Simulation summary

r²SCAN predicts that Hf2Ti2N (Cmmm) has an enthalpy of formation of -0.82 eV per atom.
r²SCAN gives Hf2Ti4PtSb (Pm) an enthalpy of formation of -0.51 eV per atom.
HSE06 predicts that Ba4Pd (Pm-3m) has an enthalpy of formation of -0.31 eV per atom.
rVV10 predicts that CIn4Cl6O (R3m) has an enthalpy of formation of -0.87 eV per atom.
GGA-PBEsol gives BaBiPO6 (P312) an enthalpy of formation of -1.91 eV per atom.
r²SCAN gives VNi2Si3 (Fmmm) an enthalpy of formation of -0.30 eV per atom.
MS-PBEl gives Nb7Ge (Pm-3) an enthalpy of formation of -0.17 eV per atom.
rVV10 predicts that Hf3Fe4In (R-3m) has an enthalpy of formation of -0.19 eV per atom.
r²SCAN predicts that Rh4LiGaGe2 (P4/mmm) has an enthalpy of formation of -0.62 eV per atom.
MS1 predicts that BaBiCuTe2Se (Cmc21) (remark: doubtful: it includes the strain energy of another functional's geometry) has an enthalpy of formation of -0.77 eV per atom.
GGA-PBEsol predicts that Zr4Co7Ge6 (Im-3m) has an enthalpy of formation of -0.67 eV per atom.
rev-vdW-DF2 predicts that Sn4Zn4Te3Se5 (Cmm2) (Cmm2 order with 25% unlike pairs) has an enthalpy of formation of -0.35 eV per atom.
OFR2 gives ZrAgGa (P6_3/mmc) an enthalpy of formation of -0.33 eV per atom.
LAK gives TiTa4Cr5 (P4/mmm) (remark: doubtful: it includes the strain energy of another functional's geometry) an enthalpy of formation of 0.32 eV per atom.
rMS-RPBEl predicts that strontium metaplumbate (SrPbO3) (Pm-3m) has an enthalpy of formation of -1.44 eV per atom. Experimentally, SrPbO3 (Pnma) has a formation enthalpy of -949.4 kJ/mol (powder, 298.15 K, isoperibol solution calorimetry in 6M HCl).
r²SCAN gives a nanosheet of Sn2ZrS6 an enthalpy of formation of -0.90 eV per atom.